First-principles data

## molybdenum diarsenide (MoAs2) (space group C2/m, monoclinic), at 10 GPa
PET-OMAD-S (machine-learned potential) results
average volume per atom: 15.6 Å³ per atom
experiment: MoAs2 (C2) at ambient pressure: volume 16.77 Å³/atom (diffraction)

## Pt4In7Sn (space group P-43m)
PET-OMAD-S (machine-learned potential) results
average volume per atom: 21.6 Å³ per atom

## Ti2MoPd (space group P4/mmm, tetragonal)
PET-MAD-S 1.6 (machine-learned potential) results
average volume per atom: 15.7 Å³ per atom

## TiRe3S6Te2 (space group P3m1, trigonal)
BEEF-vdW results
average volume per atom: 21.1 Å³ per atom

## Y4Au3Li (space group P4/mmm), -2.4% biaxial strain in the (001) plane
PET-OMat-S (machine-learned potential) results
average volume per atom: 23.5 Å³ per atom

## rubidium tetrachlorochromate(II) (Rb2CrCl4) (space group I4/mmm, tetragonal)
HSE06 results
average volume per atom: 30.1 Å³ per atom
experiment: volume 29.78 Å³/atom (diffraction)

## Mg3Ir2Ag (space group P4/mmm, tetragonal)
r²SCAN results
average volume per atom: 15.7 Å³ per atom

## Cd5Hg2S6Se (space group Imm2, orthorhombic), -1% uniaxial strain along [100]
HSE06 results
average volume per atom: 26.0 Å³ per atom

## W2RuPt (space group Cmmm)
r²SCAN results
average volume per atom: 15.0 Å³ per atom

## SrPbBr4 (space group P4/mmm, tetragonal)
PET-OMAD-S (machine-learned potential) results
average volume per atom: 32.2 Å³ per atom

## Pb2Hg4Se3S3 (space group P1, triclinic), +1% biaxial strain in the (001) plane
r²SCAN results
average volume per atom: 29.8 Å³ per atom

## WMo2 (space group P-1, triclinic), -3% biaxial strain in the (010) plane
r²SCAN results
average volume per atom: 15.2 Å³ per atom

## Ta3Ni (space group P4/mmm, tetragonal)
PET-OMat-S (machine-learned potential) results
average volume per atom: 16.4 Å³ per atom

## LiTaIrAl (space group F-43m)
GGA-PBEsol results
average volume per atom: 14.2 Å³ per atom

## Ca6NiPd2In3 (space group Cmmm, orthorhombic)
SG4 results
average volume per atom: 23.9 Å³ per atom

## HfMoTi2N4 (space group Pmm2, orthorhombic)
HSE06 results
average volume per atom: 10.0 Å³ per atom